Computed values

Calculations on ScVO4 [P-1, no. 2] with HSE06 yield a calculated band gap of 4.81 eV. In the lab, ScVO4 (I41/amd) shows an optical gap of 3.49 eV (77 K, lowest band of the luminescence excitation spectrum).
Calculations on CdSnO2(OH)2 [C2/m, no. 12] with HSE06 yield a calculated band gap of 3.54 eV.
With r2SCAN+rVV10, we obtain for Sr5Y2O8 [Cmcm] a calculated band gap of 3.68 eV.
Calculations on YAsO4 [P21/c, no. 14] with r2SCAN yield a calculated band gap of 4.83 eV.
Calculations on AgInSi2As4 [I-4, no. 82] with DD-RSH-CAM with spin-orbit coupling yield a calculated band gap of 0.88 eV.
Calculations on RuTeS [P21/c, no. 14] with HSE06 yield a calculated band gap of 1.50 eV.
Calculations on Fe2TaN3 [Cmc21, no. 36] with HSE06 yield a calculated band gap of 1.36 eV.
With HSE06, we obtain for SrNiO2 [C2/c, no. 15] a calculated band gap of 3.74 eV.
Calculations on KPtAsS2 [P21, no. 4] with HSE06 yield a calculated band gap of 2.57 eV.
With r2SCAN, we obtain for Ba4CaGe2Bi [I4/mcm, no. 140] a calculated band gap of 0.00 eV.
With r2SCAN+rVV10, we obtain for RbGd2AlTa2O10 [P21/c] a calculated band gap of 3.79 eV.
With r2SCAN, we obtain for Nb3Co2Au3 [P4mm, no. 99] a calculated band gap of 0.00 eV.
Calculations on Ca5Ga6O14 [Cc, no. 9] with HSE06 yield a calculated band gap of 3.76 eV.
Calculations on MnHf3Ti7WO24 [P1] with HSE06 yield a calculated band gap of 2.78 eV.
With HSE06, we obtain for K4CaSi2S6 [C2, no. 5] a calculated band gap of 4.30 eV.
With r2SCAN+rVV10, we obtain for LaInS2 [P63/mmc, no. 194] a calculated band gap of 1.55 eV.